First-principles data

GGA-PBEsol predicts that CPTiW (#160) (biaxially strained by +1.2% in the (10-10) plane) has a calculated energy band gap of 0.00 eV.
GGA-PBE gives Ge7Si3 (R3m) (-1.6% biaxial strain in the (10-10) plane) a calculated energy band gap of 0.27 eV.
Experiment gives Si0.75Ge0.25 (diamond-type random alloy, Fd-3m) a highest zone-centre phonon of 502 cm⁻¹ (film, 300 K, Raman scattering). MACE-MPA-0 (machine-learned potential) gives GeSi3 (#160) (biaxially strained by +1.2% in the (0001) plane) (remark: without LO-TO splitting) a top zone-centre optical mode of 389 cm^-1.
In the lab, AlSb (F-43m) shows an electron mass of 0.39 m_e (zincblende). PBE+D3(BJ) gives AlSb (F-43m) an effective mass of electrons of 0.34 m₀.
As measured, unstrained CdCl3Cs (P63/mmc) has a density of 3.96 g/cm³ (single crystal, measured density). GGA-PBE gives cubic perovskite CdCl3Cs (biaxially strained by +1.5% in the (001) plane) a crystallographic density Dx of 3.794 g/cc, an average distance from each atom to its closest neighbor of 2.890 angstrom, a shortest Cl nearest-neighbour distance of 2.635 angstrom, a d_max from Cl to its first coordination shell of 2.702 angstrom and an out-of-plane strain normal to (001) of -1.032 %.
PET-OMat-S (machine-learned potential) predicts that O2Sn (#137) has a minimum optical phonon frequency ω_min at the Γ point (imaginary modes negative) of 49.87 cm^-1.
When GaInO3 (β-Ga2O3 type, C2/m) at ambient pressure is measured, the band gap is 3.3 eV (approximate). r²SCAN predicts that GaInO3 (#12) (P = 16 GPa) has a calculated minimum direct band gap of 2.586 eV.
MACE-MPA-0 (machine-learned potential) predicts that BaCaSn2O6 (Fm-3m) has a cell volume per atom of 14.1 A^3/atom.
DFT-LDA gives In2Al2GaSb5 (C2) (remark: doubtful: it includes the strain energy of another functional's geometry) an E_form of -0.12 eV/atom.
r²SCAN predicts that a two-dimensional structure of ReSe4W (+1.2% equibiaxial in-plane strain) has an average distance from each atom to its closest neighbor of 2.526 angstrom, a thickness t measured between outermost atomic centres of 3.670 angstrom, a shortest Re nearest-neighbour distance of 2.503 angstrom and a d_max from Re to its first coordination shell of 2.819 angstrom.
As measured, unstrained Co2MnSi (Fm-3m) has a Debye temperature of 520 K (calorimetric, low-temperature specific heat). MACE-MPA-0 (machine-learned potential) gives Heusler Co2MnSi (same cell size and shape as Co2MnGa) a longitudinal sound velocity vl (polycrystalline) of 5.934 km s⁻¹, a transverse elastic wave velocity in the polycrystal of 3.325 km s⁻¹ and a θD from elastic constants of 483.4 K.
PET-OMat-S (machine-learned potential) gives Si2TaTi (#65) (biaxially strained by -2% in the (001) plane) an elastic strain energy of 7.539 meV atom⁻¹ and an avg. in-plane stress (+ = tension) of -4.120 GPa.
Experiment gives As2O3 (P21/c) a volume of 15.30 Å³/atom (diffraction). r²SCAN predicts that As2O3 (#164) has a cell volume per atom of 11.6 A^3/atom.
r²SCAN gives CuPt (#156) a cell volume per atom of 13.7 A^3/atom.
GGA-PBEsol predicts that In2GaAlN4 (P3m1) has a cell volume per atom of 13.2 A^3/atom.
In experiments on unstrained Mo0.5W0.5S2 (alloy, 2H, P63/mmc), the smallest direct gap is 1.94 eV (80 K, reflectance spectroscopy). PBE0 predicts that MoS4W (#187) (uniaxially strained by -1% along [11-20]) has a calculated minimum direct band gap of 2.929 eV.
rigid-ion Morse (force field) predicts that corundum (Al2O3) (biaxially strained by -1.2% in the (0001) plane) has an elastic strain energy of 4.590 meV atom⁻¹ and an avg. in-plane stress (+ = tension) of -7.471 GPa.
DFT-LDA gives Cd3PbSe2Te2 (#6) (remark: doubtful: it includes the strain energy of another functional's geometry) an E_form of -0.32 eV/atom.
Experiment gives unstrained InSe (beta polytype, hexagonal, P63/mmc) a = 4.005, c = 16.66 Å (single crystal, X-ray diffraction). Experiment gives unstrained InSe (hexagonal, P63/mmc) a density of 5.55 g/cm³. PBE+D3(BJ) predicts that β-InSe (biaxially strained by -1.5% in the (0001) plane) has a unit-cell parameter a of 3.973 angstrom, a c of 16.93 angstrom, a crystallographic density Dx of 5.563 g/cc, an average distance from each atom to its closest neighbor of 2.648 angstrom, a shortest In nearest-neighbour distance of 2.648 angstrom and a d_max from In to its first coordination shell of 2.790 angstrom.
rSCAN predicts that CsTlCl3 (Fm-3m) has a calculated minimum direct band gap of 1.807 eV.
DFT-LDA gives La3Ti2N3O4 (I-4m2) an effective mass of electrons of 0.39 m₀.
HSE gives Ba2O9SrTi3 (#99) a calculated energy band gap of 3.23 eV.
r²SCAN predicts that AsSiTa (#129) has a DOS near EF (about ±0.2 eV) of 0.240 states/eV per atom.
SevenNet-0 (machine-learned potential) gives cubic perovskite ScLaO3 (Pm-3m) (on the lattice of ScInO3) a bulk modulus K of 161 GPa.
PBE+D3(BJ) predicts that Ag3Cl2Br (P-6m2) has a cell volume per atom of 22.0 A^3/atom.
GGA-PBEsol predicts that CoRh (#156) (P3m1 ordered phase, 12% dissimilar pairs) has an electron spin polarization in an energy window around EF of -22.27 % and a maximum local spin moment of 1.696 Bohr magnetons.
GGA-PBE predicts that Ni2PtPd (Pmmm) has a DOS near EF (about ±0.2 eV) of 1.517 states/eV per atom, an electron spin polarization in an energy window around EF of -65.79 % and a maximum local spin moment of 0.762 Bohr magnetons.
GLLB-SC gives AlBiO6Pb2 (#225) (P = 12 GPa) (remark: doubtful: the differences between the cells may be largely numerical noise or rounding) an orientationally averaged effective hole mass (harmonic average) of 0.684 m₀.
PET-MAD-S 1.6 (machine-learned potential) gives C2Hf2NNb (#156) a bulk modulus K of 240 GPa.
GGA-PBEsol gives Ag2LaNaZn2 (#8) (uniaxially strained by -1.6% along [010]) a d_max from La to its first coordination shell of 3.769 angstrom and a mean ε_trans of 0.589 %.
r²SCAN gives a two-dimensional structure of HSi3 (+2% equibiaxial in-plane strain) a CBM depth below vacuum of 3.89 eV.
GGA-PBEsol predicts that γ-Li3O4V (uniaxially strained by +3% along [001]) has an elastic strain energy of 1.560 meV atom⁻¹ and a longitudinal stress in uniaxial tension (+) or compression (−) of 1.886 GPa.